1. Y4Sn2N [I4/mmm]: HSE06 calculated E_g 0.00 eV
2. CaBeF4 [I41/a], +1.8% shear strain between [110] and [001]: PBE0 calculated E_g 11.13 eV
3. Al4Se3Po2 [C2/m]: HSE12s calculated E_g 0.00 eV
4. Ti4CdAg [P4/mmm]: HSE06 calculated E_g 0.00 eV
5. La2CdCuSi2 [P-6m2]: LDA calculated E_g 0.00 eV
6. NbNiB [P-62m]: HISS calculated E_g 0.00 eV
7. SrZn2P2 [I4/mmm]: Hartree-Fock calculated E_g 6.29 eV; vs measured: SrZn2P2 (P-3m1): optical gap 1.7 eV (an indirect gap, at an unstated temperature, from a diffuse-reflectance Tauc plot, on a powder)
8. B2 RuAl, -0.5% biaxial strain in the (110) plane: vdW-DF-cx calculated E_g 0.00 eV; vs measured: unstrained RuAl (Pm-3m): band gap 0 eV (metallic, no gap)
9. RbSnH2 [C2], on the lattice of RbGeH2: PBEsol calculated E_g 1.84 eV
10. ordered GaTe0.5S0.5 [R3m]: HSE06 calculated E_g 0.00 eV
11. CsCuCl2 [P4/nmm]: LAK calculated E_g 2.09 eV
12. Cu2SiS3 [Cmc21], -1% uniaxial strain along [100]: HSE06 calculated E_g 2.46 eV; vs measured: unstrained Cu2SiS3 (Cc): band gap 2.56 eV (powder)
13. TiTaVC2 [C2]: r2SCAN+SOC calculated E_g 0.00 eV
14. ordered Si0.5Sn0.5 [P63mc]: PBE0@PBE calculated E_g 1.36 eV
15. ordered MoS1.5Se0.5 [P3m1]: revM11 calculated E_g 5.24 eV; vs measured: MoS1.5Se0.5 (alloy, P63/mmc): optical gap 1.79 eV (1 layer, photoluminescence)
16. Lu2ZrIn [P4/mmm]: LDA (VWN) calculated E_g 0.00 eV
17. VNb4 [C2/m]: WC calculated E_g 0.00 eV
18. Sb3Al2AsN2P2 [Cm], on the lattice of In3Al2AsN2P2: HISS+SOC calculated E_g 0.00 eV
19. NiCuIn [Amm2]: rVV10 calculated E_g 0.00 eV
20. LiReCl6 [C2/m]: HSE06 (remark: doubtful) calculated E_g 0.55 eV
21. Al5N2P2As [Imm2]: HSE06 calculated E_g 1.86 eV
22. Au2InPd2Sb [P-4m2]: SOGGA calculated E_g 0.00 eV
23. Nb2Cu [P4/nmm], on the lattice of Nb2Au: HSE06 calculated E_g 0.00 eV
24. RaAuSeF [P4/nmm], -1% biaxial strain in the (110) plane: B1WC calculated E_g 1.11 eV